We ran r2SCAN on CoPdNi2Si8 (cobalt palladium nickel silicide) (space group Cm) ((001) biaxial strain, ε = +0.8%) and found that its maximum distance from Pd to its first-shell neighbors is 2.495 angstrom and its out-of-plane strain ε⊥ for the (001) orientation is -0.873 %.
When MnFe4B2P (space group I4/mcm) (-1.5% biaxial strain in the (100) plane) is calculated with LDA, the magnetization M is 0.7 μB/atom. Measurements on unstrained MnFe4B2P (alloy, tetragonal Cr5B3 type, I4/mcm) find a saturation moment per atom of 0.9387 μB (5 K, SQUID magnetometry).
When ZnMnTe2 (zinc manganese telluride) (space group R3m) is calculated with PBEsol (remark: not the ground state), the volume per atom is 30 Å³ per atom.
When Lu2CoZrO6 (space group Fm-3m) is calculated with r2SCAN+rVV10, the magnetization M is 0.3 μB/atom.
We ran PBEsol on PbZnS2 (lead zinc sulfide) (space group R3m) and found that its average electron effective mass is 0.47 m0.
We ran PBE on CaMg7Ge4 (calcium magnesium germanide) (space group P-43m) (keeping the CaMg7Si4 lattice) and found that its lowest q = 0 optical phonon frequency ν_opt (minus sign if imaginary) is 104.6 cm-1.
We ran AM05 on the Ni-Ag compound NiAg (space group R-3m) and found that its magnetization M is 0.2 μB/atom.
When an atomically thin sheet of MoS2 (molybdenum sulfide) (biaxial in-plane strain ε = -1.2%) is calculated with HSE06@PBE, the E_vac − E_VBM is 6.0 eV.
We ran PET-MAD-S 1.6 (machine-learned potential) on wurtzite-stannite Ag2ZnSnS4 and found that its lowest q = 0 optical phonon frequency ν_opt (minus sign if imaginary) is 27.47 cm-1.
When Ag5InSnSb (space group Pmm2) (+3% biaxial strain in the (001) plane, other dimensions held) is calculated with LDA, the calculated VBM–CBM gap is 0.0 eV.
When HfTi2V3N6 (hafnium titanium vanadium nitride) (space group C2/m) (+1% [001] uniaxial strain) is calculated with PBEsol, the volume per atom is 9 Å³ per atom.
We ran rSCAN on SnMoSe4 (tin molybdenum selenide) (space group P2/m) (remark: doubtful: it includes the strain energy of another functional's geometry) and found that its formation enthalpy is -0.4 eV per atom.
When MgCd3Zn3O7 (magnesium cadmium zinc oxide) (space group Cm) (+1.6% [001] uniaxial strain) is calculated with MACE-MPA-0 (machine-learned potential), the strain-induced change in total energy is 1.426 meV/atom and the tension-positive uniaxial stress is 2.047 GPa.
We ran PBEsol on MgZnO2 (space group R-3m) (-1% uniaxial strain along [1-100]) (remark: without LO-TO splitting) and found that its highest optical phonon frequency at Γ is 538 cm-1.
When VMoH (space group Cm) (on the lattice of TiMoH) is calculated with PBEsol, the DOS within ~0.2 eV of EF is 0.553 states/eV per atom and the mean carrier speed at the Fermi energy is 3.949 10⁵ m/s.
When LiCaHfNbO6 (space group F-43m) is calculated with PBEsol, the lowest q = 0 optical phonon frequency ν_opt (minus sign if imaginary) is -209.4 cm-1.
When ScInN2 (space group R-3m) (-1.5% uniaxial strain along [0001]) is calculated with r2SCAN (remark: doubtful), the orientationally averaged effective hole mass (harmonic average) is 0.637 m0.
We ran vdW-DF-cx on Sn (space group Pm-3m) and found that its mean carrier speed at the Fermi energy is 13.32 10⁵ m/s.
When LiGaSTe (space group R3m) is calculated with PBEsol, the a is 4.094 angstrom, the cell parameter along the c axis is 20.34 angstrom, the D_calc is 3.987 g/cc and the average nearest-neighbor distance ⟨dNN⟩ is 2.355 angstrom.
When ordered IrNiGe0.5Si1.5 (space group Pm) is calculated with PBEsol, the DOS within ~0.2 eV of EF is 0.277 states/eV per atom.
We ran SevenNet-0 (machine-learned potential) on PtPdSi2 (platinum palladium silicide) (space group Pmc2_1) ((010) biaxial strain, ε = +2.4%) and found that its volume per atom is 16 Å³ per atom.
When Al2P3 (aluminum phosphide) (space group C2/m) is calculated with PBEsol, the volume per atom is 19 Å³ per atom.
We ran RPBE on cubic GaAs ((001) biaxial strain, ε = -1.5%) and found that its strain-induced change in total energy is 3.609 meV/atom and its mean in-plane stress (negative in compression) is -1.584 GPa.
When ScAs (scandium arsenide) (space group Fm-3m) (keeping the YAs lattice) is calculated with r2SCAN, the DOS within ~0.2 eV of EF is 0.091 states/eV per atom, the Voigt–Reuss–Hill shear modulus is 37.27 GPa, the Hill-averaged Young's modulus is 85.55 GPa, the c11 is 78.93 GPa, the c12 is 21.26 GPa and the c44 is 44.25 GPa.